Simulation summary

LiPbN [#186] was studied in vdW-DF-cx, where its average volume per atom equals 17 Å³/atom.
Within optB88-vdW, ordered Ba<sub>0.8</sub>Ca<sub>0.2</sub>Te [#166] is found to have a bulk modulus B<sub>0</sub> of 35 GPa.
Within RPA@r2SCAN, CsNO<sub>3</sub> [#155] (remark: doubtful: it includes the strain energy of another functional's geometry) is found to have a ΔE<sub>f</sub> of -1.0 eV/atom. In experiments on CsNO3 (P31), the formation enthalpy is -506.1 kJ/mol (298.15 K, National Bureau of Standards evaluation of thermochemical measurements).
Zr2CuAl2 [P4/mbm] was studied in DFT (PBEsol), where its frequency of the lowest Γ-point optical mode (negative values denote imaginary frequencies) equals 49.24 cm-1.
Within HSE06 hybrid DFT, Zn3Al [P63/mmc] (remark: doubtful: it includes the strain energy of another functional's geometry) is found to have a ΔE<sub>f</sub> of 0.1 eV/atom.
Within MS-B86bl, Bi<sub>3</sub>AsS<sub>3</sub>Te<sub>3</sub> [#6] (remark: doubtful: it includes the strain energy of another functional's geometry) is found to have a ΔE<sub>f</sub> of -0.1 eV/atom.
Within r2SCAN meta-GGA, YInSi<sub>2</sub>O<sub>7</sub> [#5] is found to have an average volume per atom of 12 Å³/atom.
Ba<sub>4</sub>PBiO [#107] (under +1.5% shear between [100] and [001]) was studied in r2SCAN meta-GGA (remark: without LO-TO splitting), where its maximum zone-center phonon frequency (no LO-TO splitting) equals 281 cm-1.
Within r2SCAN meta-GGA, CaC2-type BaO<sub>2</sub> (under +3.6% shear between [001] and [110]) is found to have an average nearest-neighbor distance ⟨d<sub>NN</sub>⟩ of 1.883 Å, a minimum first-shell distance around O of 1.480 Å and a maximum distance from O to its first-shell neighbors of 1.480 Å.
Within rVV10, MoMn<sub>2</sub>Al [#225] ((001) plane strained biaxially by -4.5%) is found to have an average volume per atom of 12 Å³/atom.
HfZrPtS<sub>6</sub> [#156] was studied in HSEsol, where its theoretical E<sub>gap</sub> equals 1.2 eV.
Hf<sub>2</sub>TiS<sub>6</sub> [#12] was studied in r2SCAN+D3(BJ), where its average volume per atom equals 21 Å³/atom.
Within WC, Ca<sub>2</sub>Ag<sub>3</sub>La [#123] is found to have an electronic DOS in a window of about ±0.2 eV centered on the Fermi energy of 0.846 states/eV per atom.
Within mBEEF, hexagonal ZnTe [#186] ((10-10) plane strained biaxially by +1.5%) is found to have a theoretical lowest direct band-gap energy E<sub>dir</sub> of 1.562 eV. In the lab, ZnTe (P63mc) shows a band gap of 2.3 eV (nanostructure, micro-photoluminescence of single nanowires at room temperature).
Within HSE06 hybrid DFT, HgZn<sub>4</sub>SeTe<sub>4</sub> [#8] ((001) plane strained biaxially by -0.75%) is found to have a theoretical lowest direct band-gap energy E<sub>dir</sub> of 1.327 eV, an E(ε) − E(0) of 0.693 meV/atom and a mean in-plane normal stress in the tension-positive convention of -0.518 GPa.
Within r2SCAN meta-GGA, CaPd<sub>2</sub>As<sub>2</sub>P<sub>2</sub> [#71] is found to have an average volume per atom of 21 Å³/atom.
AlIn<sub>5</sub>P<sub>6</sub> [#162] was studied in r2SCAN meta-GGA, where its average volume per atom equals 20 Å³/atom.
CaF2 [Fm-3m] (+2% uniaxial strain along [110]) was studied in r2SCAN+D4, where its average volume per atom equals 13 Å³/atom. Measurements on unstrained CaF2 (Fm-3m) find a volume of 13.59 Å³/atom (diffraction).
Au<sub>3</sub>SeF<sub>2</sub> [#71] was studied in SevenNet-0 (machine-learned potential), where its average volume per atom equals 19 Å³/atom.
Within HSE06 hybrid DFT, ordered Ga<sub>0.5</sub>Al<sub>0.5</sub>N [#160] (external pressure of 4 GPa) is found to have a theoretical lowest direct band-gap energy E<sub>dir</sub> of 4.228 eV.
Nb<sub>3</sub>Zn<sub>2</sub> [#139] was studied in MACE-MPA-0 (machine-learned potential), where its bulk modulus B<sub>0</sub> equals 128 GPa.
NaNbO<sub>3</sub> [#99] was studied in sX-LDA, where its theoretical E<sub>gap</sub> equals 3.0 eV. In the lab, NaNbO3 (perovskite, Pbcm) shows a band gap of 3.3 eV.
S [C2221] was studied in rev-vdW-DF2, where its average volume per atom equals 24 Å³/atom. As measured, S (Fddd) has a volume of 26.15 Å³/atom (293 K, diffraction).
BaMgAg [#129] was studied in optB86b-vdW, where its ΔE<sub>f</sub> equals -0.2 eV/atom.